Relaxed structures from a DFT study of interstitial P in HfSiO4 (I41/amd)

They can include metastable forms and reference structures, such as a clean host or a free molecule. Learned potentials proposed many of the starting structures, and made any amorphous part.

A periodic cell (Hf16O64PSi16, charge -3), relaxed in r2SCAN with forces of up to 0.25 eV/Å left:
97
Lattice="6.5812 -6.5812 5.9708 6.5812 6.5812 5.9708 -6.5812 -6.5812 5.9708" pbc="T T T"
P 1.719 0.308 1.941
O 1.215 -2.113 2.743
O -1.186 -1.59 2.66
Hf 3.234 1.596 3.635
Si 0.026 -1.708 3.747
O 3.328 -2.848 4.135
O 3.425 -0.435 4.215
O 0.096 -0.444 4.781
O -0.112 -2.869 4.884
Hf -0.078 -4.937 5.244
Si 3.33 -1.668 5.241
O -4.501 -4.804 5.512
O 4.381 -4.782 5.524
O -2.142 -4.961 5.586
O 2.003 -4.915 5.638
O 2.058 1.588 5.664
O 4.511 1.615 5.689
O 2.088 -1.687 6.296
O 4.522 -1.683 6.346
Si 3.25 -4.931 6.682
Hf 6.598 -1.665 6.733
Hf 0 -1.649 6.715
Si 3.28 1.615 6.724
Si -3.359 -5.065 6.771
Hf 6.647 5.034 6.754
O 5.951 -6.015 6.917
O 0.083 -6.15 7.147
O 6.579 -3.706 7.123
O 6.589 0.417 7.15
O 6.512 2.857 7.106
O -0.076 -3.727 7.153
O 3.245 -6.165 7.748
O -2.451 -6.083 7.814
O -3.282 -3.709 7.76
O 3.281 -3.738 7.788
O 3.278 0.397 7.811
O 3.27 2.846 7.794
Hf -3.271 -8.172 8.228
Hf 3.322 -8.237 8.189
Si 6.592 -4.991 8.195
Si -0.053 -4.943 8.241
Hf 3.303 -1.665 8.218
Si 6.558 1.66 8.201
O -1.162 -8.28 8.618
O 1.257 -8.229 8.639
O 1.223 -1.69 8.609
O -1.207 -1.614 8.64
O 5.372 -1.631 8.634
O 7.799 -1.628 8.655
O 5.343 -5.01 9.297
O 1.218 -4.936 9.278
O 5.341 1.65 9.278
O 7.765 1.644 9.29
O -1.172 -4.79 9.413
O 7.636 -4.398 9.486
Si 0.031 -8.218 9.707
Hf 3.293 -4.964 9.682
Si 0.022 -1.641 9.709
Si 6.573 -1.631 9.727
Hf 3.255 1.646 9.738
Hf 9.829 1.671 9.679
O 3.347 -9.416 10.082
O 3.288 -7.012 10.113
O 3.368 -2.901 10.064
O 9.897 -2.86 10.102
O 3.248 -0.479 10.138
O 9.879 -0.422 10.141
O 0 -9.424 10.787
O 0.009 -6.999 10.78
O 0 -2.826 10.802
O 0.097 -0.409 10.763
O 6.582 -0.393 10.781
O 6.437 -2.765 10.88
Hf -0.071 -11.497 11.197
Si 3.303 -8.231 11.191
Hf -0.026 -4.893 11.216
Hf 6.578 -4.878 11.162
Si 3.296 -1.728 11.188
Si 9.884 -1.664 11.194
O 4.494 -4.956 11.611
O 2.07 -4.943 11.607
O 2.08 -1.954 12.207
O 2.079 -8.238 12.261
O 4.509 -8.194 12.279
O 4.493 -1.656 12.28
O 8.65 -1.677 12.259
O 11.091 -1.685 12.28
Si 3.282 -4.95 12.692
Hf 6.564 -1.63 12.708
O 6.563 -6.178 13.101
O 6.574 -3.728 13.099
O 3.258 -6.181 13.76
O 3.331 -3.752 13.785
Hf 3.292 -8.272 14.191
Si 6.565 -4.953 14.164
O 5.353 -4.965 15.248
O 7.788 -4.938 15.212

A periodic cell (Hf16O64PSi16, charge -1), relaxed in r2SCAN with forces of up to 0.33 eV/Å left:
97
Lattice="6.5812 -6.5812 5.9708 6.5812 6.5812 5.9708 -6.5812 -6.5812 5.9708" pbc="T T T"
P 1.645 0.312 1.501
O -1.182 -1.606 2.634
O 1.198 -2.099 2.731
Si 0.002 -1.722 3.746
Hf 3.31 1.678 3.786
O 3.332 -2.87 4.163
O 3.205 -0.437 4.158
O 0.09 -0.448 4.764
O -0.117 -2.879 4.885
Si 3.279 -1.649 5.235
Hf -0.057 -4.941 5.259
O -4.49 -4.515 5.42
O -2.146 -4.979 5.643
O 4.468 -4.899 5.59
O 4.503 1.607 5.648
O 2.039 -4.93 5.654
O 2.078 1.623 5.705
O 2.068 -1.689 6.317
O 4.502 -1.617 6.307
Si -3.437 -4.895 6.674
Si 3.284 -4.93 6.7
Hf -0.009 -1.65 6.718
Hf 6.583 -1.658 6.722
Si 3.305 1.624 6.749
Hf 6.614 4.862 6.71
O 6.283 -6.101 7.024
O 6.596 -3.701 7.135
O 6.596 0.403 7.145
O 6.502 2.804 7.104
O -0.013 -6.148 7.16
O -0.03 -3.72 7.157
O 3.299 -6.149 7.778
O -3.309 -3.7 7.803
O 3.317 -3.722 7.782
O 3.309 0.412 7.826
O 3.316 2.86 7.801
O -2.987 -6.099 7.917
Hf -3.33 -8.299 8.229
Hf 3.316 -8.216 8.21
Si 0.004 -4.929 8.238
Hf 3.295 -1.653 8.22
Si 6.573 1.622 8.222
Si 6.725 -4.892 8.267
O -1.228 -8.237 8.625
O 1.218 -8.229 8.633
O 1.218 -1.688 8.621
O -1.216 -1.616 8.632
O 5.369 -1.615 8.623
O 7.799 -1.646 8.661
O 5.433 -4.98 9.295
O -1.18 -4.896 9.349
O 1.248 -4.93 9.284
O 5.362 1.632 9.307
O 7.788 1.634 9.297
O 7.776 -4.508 9.521
Si -0.011 -8.219 9.696
Hf 3.345 -4.943 9.68
Si 0.007 -1.648 9.704
Si 6.566 -1.629 9.725
Hf 9.852 1.638 9.703
Hf 3.276 1.679 9.71
O 3.403 -9.375 10.053
O 3.292 -6.985 10.114
O 3.402 -2.879 10.054
O 9.927 -2.847 10.135
O 9.869 -0.424 10.133
O 3.197 -0.448 10.173
O -0.059 -9.429 10.773
O -0.002 -7.005 10.776
O -0.046 -2.87 10.775
O 0.08 -0.437 10.782
O 6.576 -0.403 10.796
O 6.459 -2.792 10.857
Hf -0.023 -11.484 11.15
Si 3.301 -8.21 11.185
Hf 0.017 -4.944 11.204
Hf 6.59 -4.902 11.201
Si 3.283 -1.722 11.192
Si 9.878 -1.638 11.213
O 2.079 -4.947 11.612
O 4.505 -4.948 11.602
O 2.068 -8.227 12.249
O 2.085 -2.098 12.205
O 4.499 -8.198 12.285
O 8.648 -1.65 12.276
O 11.094 -1.656 12.285
O 4.465 -1.605 12.305
Si 3.295 -4.958 12.687
Hf 6.548 -1.635 12.701
O 6.559 -6.168 13.083
O 6.553 -3.721 13.108
O 3.271 -6.178 13.764
O 3.363 -3.776 13.805
Hf 3.284 -8.238 14.186
Si 6.562 -4.956 14.159
O 7.79 -4.958 15.203
O 5.365 -4.974 15.261

A periodic cell (Hf16O64PSi16, charge +3), relaxed in r2SCAN with forces of up to 0.11 eV/Å left:
97
Lattice="6.5812 -6.5812 5.9708 6.5812 6.5812 5.9708 -6.5812 -6.5812 5.9708" pbc="T T T"
O -1.225 -1.654 2.598
O 1.204 -1.652 2.615
Si -0.011 -1.688 3.687
Hf 3.421 1.396 3.89
O 3.228 -2.931 4.11
O 3.35 -0.558 4.174
O -0.004 -2.9 4.779
O 0.015 -0.5 4.794
Si 3.283 -1.783 5.241
Hf 0.024 -4.935 5.266
O 4.474 -4.988 5.417
O -4.587 -5.002 5.603
O 2.106 -4.978 5.649
O -2.135 -4.849 5.727
O 2.113 1.522 5.713
O 4.542 1.593 5.689
O 4.504 -1.795 6.311
O 2.07 -1.675 6.301
Si -3.415 -4.963 6.73
Si 3.408 -4.946 6.704
Hf 0.03 -1.688 6.675
Hf 6.538 -1.571 6.67
Hf 6.559 4.908 6.696
Si 3.318 1.596 6.782
O 6.514 -6.069 7.077
O 0.026 -3.731 7.122
O 6.611 0.425 7.136
O 6.582 2.849 7.145
O -0.032 -6.156 7.174
O 6.788 -3.656 7.648
O 3.274 -6.205 7.761
O -3.249 -6.146 7.832
P 5.679 -4.92 7.763
O 3.148 -3.734 7.807
O 3.336 0.381 7.841
O 3.315 2.831 7.821
Hf -3.317 -8.27 8.188
Hf 3.276 -8.259 8.191
Si 0 -4.923 8.221
Hf 3.246 -1.676 8.231
Si 6.569 1.64 8.234
O -1.23 -1.753 8.617
O 1.197 -1.654 8.605
O 7.832 -1.693 8.61
O 5.355 -1.515 8.582
O -1.226 -8.302 8.656
O 1.191 -8.273 8.664
Si 7.998 -3.463 8.91
O 5.417 -5.122 9.288
O 1.189 -4.979 9.32
O -1.223 -4.859 9.29
O 5.369 1.608 9.334
O 7.783 1.567 9.306
O 7.995 -5.016 9.408
Si -0.02 -8.288 9.75
Hf 3.23 -4.964 9.685
Si 0 -1.713 9.684
Si 6.506 -1.549 9.677
Hf 3.306 1.627 9.724
Hf 9.841 1.618 9.674
O 9.525 -2.955 10.037
O 9.862 -0.516 10.041
O 3.26 -9.459 10.107
O 3.287 -7.024 10.087
O 3.316 -2.875 10.107
O 3.292 -0.439 10.142
O 6.829 -3.05 10.265
O -0.031 -0.484 10.74
O -0.063 -7.034 10.79
O 0.032 -2.896 10.79
O -0.003 -9.486 10.871
O 6.552 -0.506 10.865
Hf -0.011 -11.619 10.954
Hf 6.631 -5.078 11.144
Si 3.265 -8.234 11.163
Hf 0.039 -4.933 11.216
Si 3.299 -1.663 11.201
Si 9.771 -1.705 11.154
O 4.537 -4.925 11.547
O 2.093 -4.944 11.586
O 4.498 -8.248 12.248
O 11.04 -1.768 12.17
O 2.057 -8.172 12.255
O 4.537 -1.708 12.262
O 8.589 -1.68 12.268
O 2.072 -1.641 12.272
Si 3.333 -4.897 12.632
Hf 6.566 -1.607 12.817
O 6.609 -3.726 12.946
O 6.563 -6.195 13.045
O 3.323 -6.123 13.711
O 3.278 -3.717 13.732
O 2.851 -10.255 13.771
Hf 3.41 -8.084 14.075
Si 6.594 -4.927 14.052
O 5.379 -4.924 15.13
O 7.792 -4.943 15.167

A periodic cell (Hf16O64PSi16, charge +5), relaxed in r2SCAN with forces of up to 0.12 eV/Å left:
97
Lattice="6.5812 -6.5812 5.9708 6.5812 6.5812 5.9708 -6.5812 -6.5812 5.9708" pbc="T T T"
O -1.23 -1.67 2.593
O 1.191 -1.631 2.613
Si -0.024 -1.696 3.692
Hf 3.476 1.37 3.838
O 3.244 -2.942 4.121
O 3.307 -0.558 4.151
O -0.006 -2.899 4.782
O 0.003 -0.479 4.788
Hf -0.032 -4.934 5.242
Si 3.278 -1.778 5.235
O -4.61 -4.978 5.636
O 2.071 -4.993 5.615
O 4.54 -4.943 5.631
O 2.079 1.526 5.599
O -2.144 -4.828 5.716
O 4.514 1.578 5.651
O 2.069 -1.707 6.302
O 4.503 -1.74 6.292
Hf 6.526 -1.541 6.639
Si 3.293 -4.982 6.691
Si -3.409 -4.946 6.719
Hf 0.038 -1.705 6.682
Si 3.266 1.59 6.727
Hf 6.549 4.834 6.685
O 6.54 -6.092 7.114
O 0.021 -3.732 7.11
O 6.603 0.427 7.117
O 6.575 2.83 7.132
O -0.044 -6.149 7.158
O 6.821 -3.678 7.644
O 3.283 -6.207 7.757
O -3.264 -6.129 7.828
O 3.315 -3.772 7.791
O 3.272 0.382 7.799
O 3.258 2.819 7.779
Hf -3.326 -8.282 8.172
Hf 3.268 -8.273 8.186
P 6.518 -5.096 8.222
Si 0.008 -4.922 8.203
Hf 3.252 -1.671 8.216
Si 6.561 1.626 8.227
O -1.223 -1.745 8.61
O 1.201 -1.66 8.606
O 7.844 -1.643 8.621
O 5.363 -1.528 8.554
O -1.24 -8.287 8.657
O 1.182 -8.269 8.653
Si 8.105 -3.307 8.985
O 5.402 -5.145 9.217
O 7.802 -5.067 9.216
O 1.202 -4.959 9.29
O -1.214 -4.875 9.282
O 5.351 1.602 9.315
O 7.78 1.559 9.293
Hf 3.222 -4.967 9.645
Si -0.024 -8.284 9.741
Si 0.003 -1.694 9.691
Si 6.481 -1.537 9.675
Hf 3.277 1.627 9.69
Hf 9.832 1.628 9.7
O 9.888 -0.523 10.047
O 3.255 -9.463 10.087
O 3.289 -7.019 10.077
O 9.47 -2.995 10.063
O 3.318 -2.874 10.085
O 3.293 -0.432 10.128
O 6.859 -3.062 10.242
O -0.057 -7.023 10.775
O 0.016 -2.9 10.778
O -0.047 -0.477 10.768
O -0.008 -9.472 10.874
O 6.516 -0.51 10.867
Hf -0.032 -11.597 10.999
Si 3.264 -8.236 11.143
Hf 0.043 -4.935 11.207
Si 3.289 -1.663 11.185
Si 9.762 -1.697 11.168
Hf 6.555 -5.085 11.267
O 4.516 -4.904 11.538
O 2.08 -4.936 11.571
O 4.506 -8.237 12.228
O 11.03 -1.798 12.171
O 2.069 -8.183 12.258
O 4.523 -1.716 12.26
O 8.567 -1.668 12.258
O 2.062 -1.649 12.262
Si 3.303 -4.869 12.623
Hf 6.548 -1.59 12.826
O 6.578 -3.739 12.978
O 6.533 -6.184 13.079
O 3.332 -6.089 13.709
O 3.26 -3.712 13.743
O 2.859 -10.261 13.828
Hf 3.448 -8.02 14.026
Si 6.562 -4.922 14.11
O 5.346 -4.925 15.193
O 7.764 -4.938 15.201

A periodic cell (Hf16O64PSi16, charge -4, atomic moments summing to 0.6 μB), relaxed in r2SCAN with forces of up to 0.20 eV/Å left:
97
Lattice="6.5812 -6.5812 5.9708 6.5812 6.5812 5.9708 -6.5812 -6.5812 5.9708" pbc="T T T"
P 1.652 0.281 1.527
O 1.215 -2.047 2.739
O -1.208 -1.625 2.669
Hf 3.257 1.614 3.615
Si 0.014 -1.707 3.742
O 3.308 -2.831 4.135
O 3.278 -0.417 4.191
O 0.067 -0.459 4.797
O -0.086 -2.876 4.878
Hf -0.023 -4.946 5.242
Si 3.295 -1.654 5.232
O 4.414 -4.74 5.508
O -4.414 -4.611 5.451
O -2.071 -4.973 5.585
O 2.046 -4.926 5.649
O 2.046 1.608 5.715
O 4.508 1.597 5.674
O 2.076 -1.687 6.315
O 4.508 -1.645 6.319
Si -3.301 -5.074 6.728
Si 3.314 -4.941 6.689
Hf -0.009 -1.658 6.718
Hf 6.589 -1.691 6.725
Si 3.291 1.615 6.73
Hf 6.613 5.067 6.737
O 5.733 -6.01 7.013
O -0.049 -3.735 7.148
O 6.533 2.84 7.111
O 0.092 -6.16 7.16
O 6.588 -3.724 7.174
O 6.605 0.398 7.155
O 3.198 -6.16 7.774
O -3.298 -3.72 7.757
O 3.326 -3.736 7.791
O 3.307 0.393 7.808
O 3.301 2.849 7.796
O -2.428 -6.009 7.915
Hf 3.316 -8.225 8.191
Hf -3.316 -8.102 8.202
Si 6.583 -5.069 8.212
Si -0.04 -4.943 8.248
Hf 3.296 -1.66 8.222
Si 6.582 1.646 8.203
O -1.184 -8.267 8.63
O 1.244 -8.257 8.65
O 1.211 -1.688 8.621
O -1.221 -1.64 8.624
O 5.367 -1.632 8.632
O 7.794 -1.651 8.653
O 5.35 -4.975 9.349
O 1.233 -4.928 9.286
O 5.369 1.639 9.28
O 7.789 1.64 9.296
O -1.135 -4.737 9.434
O 7.688 -4.583 9.492
Si 0.013 -8.237 9.718
Hf 3.302 -4.948 9.698
Si -0.005 -1.651 9.707
Si 6.57 -1.643 9.724
Hf 3.276 1.677 9.725
Hf 9.877 1.691 9.688
O 3.388 -9.382 10.054
O 3.281 -6.994 10.126
O 3.371 -2.878 10.062
O 9.877 -2.854 10.097
O 3.226 -0.461 10.14
O 9.868 -0.422 10.135
O 0.026 -0.414 10.749
O -0.009 -9.435 10.809
O 0 -7.002 10.775
O -0.02 -2.828 10.805
O 6.586 -0.411 10.782
O 6.473 -2.795 10.86
Si 3.298 -8.224 11.185
Hf -0.013 -4.888 11.22
Hf 6.587 -4.902 11.184
Si 3.275 -1.707 11.197
Si 9.858 -1.659 11.19
Hf 0.016 -11.542 11.308
O 2.076 -4.941 11.614
O 4.497 -4.943 11.629
O 2.072 -2.039 12.2
O 2.074 -8.233 12.256
O 4.503 -8.21 12.276
O 8.628 -1.679 12.259
O 11.056 -1.685 12.28
O 4.496 -1.63 12.27
Si 3.284 -4.937 12.706
Hf 6.554 -1.643 12.72
O 6.557 -6.189 13.103
O 6.565 -3.732 13.113
O 3.261 -6.182 13.757
O 3.335 -3.742 13.798
Hf 3.281 -8.274 14.181
Si 6.574 -4.965 14.178
O 5.362 -4.983 15.243
O 7.821 -4.968 15.191
